Simulation summary

| Formula | Symmetry | Case | Theory | Result | measured |
|---|---|---|---|---|---|
| tetragonal CaSnN2 | I-42d | - | HSE06 | theoretical direct band gap 2.391 eV; direction-averaged hole mass m$_h$ (harmonic mean) 0.884 m0 | CaSnN2 (R-3m): band gap 2.3 eV (UV-vis diffuse reflectance) |
| Sr6ZrO8 | Fm-3m | at 6 GPa | HSE06 | theoretical direct band gap 5.466 eV | - |